Computed values

BLYP run on B2 TiCo (space group Pm-3m) finished: a-axis length = 3.018 Å; vs expt.: a = 2.986 Å (CsCl type)
HSEsol run on Ba2V2Te2O11 (space group P21/m) finished: volume = 16 A^3/atom; vs expt.: volume = 16.18 Å³/atom (293 K, diffraction)
r²SCAN run on Ba3InS4Cl (space group I4/mcm) finished: a-axis length = 8.407 Å, lattice parameter c = 14.494 Å; vs expt.: a = 8.361, c = 14.381 Å (296 K, diffraction)
HSE06 run on antifluorite sodium selenide finished: formation energy from the elements = -1.2 eV atom⁻¹; vs expt.: formation enthalpy = -343 kJ/mol (cubic, 298 K)
HSE06 run on olivine lithium nickel phosphate (remark: without LO-TO splitting) finished: maximum zone-center phonon frequency (no LO-TO splitting) = 1159 cm-1
HSE06+D3 run on Cd12Ge17B8O58 (space group P-4) finished: theoretical energy band gap = 3.9 eV; vs expt.: Cd12Ge17B8O58 (phase not stated): band gap = 4.27 eV (powder)
rVV10 run on europium trifluoride (space group Pnma) finished: formation energy from the elements = -3.9 eV atom⁻¹; vs expt.: formation enthalpy = -1584.1 kJ/mol (orthorhombic, 298.15 K)
optB88-vdW run on lithium calcium hexafluoroaluminate (space group P-31c) finished: B0 = 72 GPa
vdW-DF3-opt2 run on bixbyite In2O3 (space group Ia-3) finished: B0 = 153 GPa; vs expt.: bulk modulus = 184 GPa (powder, synchrotron XRD in diamond anvil cell at room temperature)
PBEsol run on TlAsS2 (space group P21/c) finished: volume = 25 A^3/atom; vs expt.: volume = 25.65 Å³/atom (diffraction)
PBE0 run on CaCuP2O7 (space group P21/c) finished: theoretical Eg (direct) = 5.06 eV
HSEsol run on rock-salt TiC (space group Fm-3m) finished: B0 = 289 GPa; vs expt.: bulk modulus = 240 GPa
optB88-vdW run on Heusler Pd2MnSn finished: formation energy from the elements = -0.4 eV atom⁻¹
G0W0@r²SCAN run on In4(P2S6)3 (space group P21/c), based on the r²SCAN-rVV10 crystal structure finished: theoretical Eg (direct) = 2.96 eV
vdW-DF-cx run on wolframite-type MgWO4 (space group P2/c) (remark: without LO-TO splitting) finished: maximum zone-center phonon frequency (no LO-TO splitting) = 901 cm-1; vs expt.: highest zone-centre phonon = 916.8 cm⁻¹ (wolframite, 298 K, highest Raman-active mode, Ag; infrared modes not listed, Raman spectroscopy)
optB88-vdW run on Th3Si2 (space group P4/mbm) finished: formation energy from the elements = -0.6 eV atom⁻¹; vs expt.: formation enthalpy = -279.6 kJ/mol, or -0.5796 eV/atom (298 K)
HSE06 run on rutile cobalt difluoride (remark: in its own antiferromagnetic order) finished: magnetic moment = 0.0 μB per atom
PBE0 run on marcasite-type ruthenium diarsenide (space group Pnnm) finished: theoretical energy band gap = 1.6 eV; vs expt.: band gap = 0.69 eV (powder, temperature-dependent resistivity)
HSE06 run on orthoferrite SmFeO3 finished: volume = 12 A^3/atom; vs expt.: volume = 11.63 Å³/atom (diffraction)
BLYP run on β-PbO2 (space group P42/mnm) finished: formation energy from the elements = -0.8 eV atom⁻¹; vs expt.: formation enthalpy = -277.4 kJ/mol (plattnerite, 298.15 K)
PBE run on delafossite LaCuO2 finished: highest vibrational frequency at Γ including longitudinal-transverse optical splitting = 666 cm-1
PBE+D3 run on Co-Al compound Co2Al5 (space group P63/mmc) finished: spin magnetic moment of Co = 0.00 μ_B
HSEsol run on cobalt metatitanate (space group R-3) (remark: of the electrons alone, at long wavelengths) finished: refraction index = 2.30, optical birefringence = 0.166
revTPSS run on monoclinic gallium(II) telluride finished: longitudinal sound velocity = 2.10 km s⁻¹, vT = 1.31 km s⁻¹, Debye temperature θD = 112 K; vs expt.: Debye temperature = 158 K (monoclinic)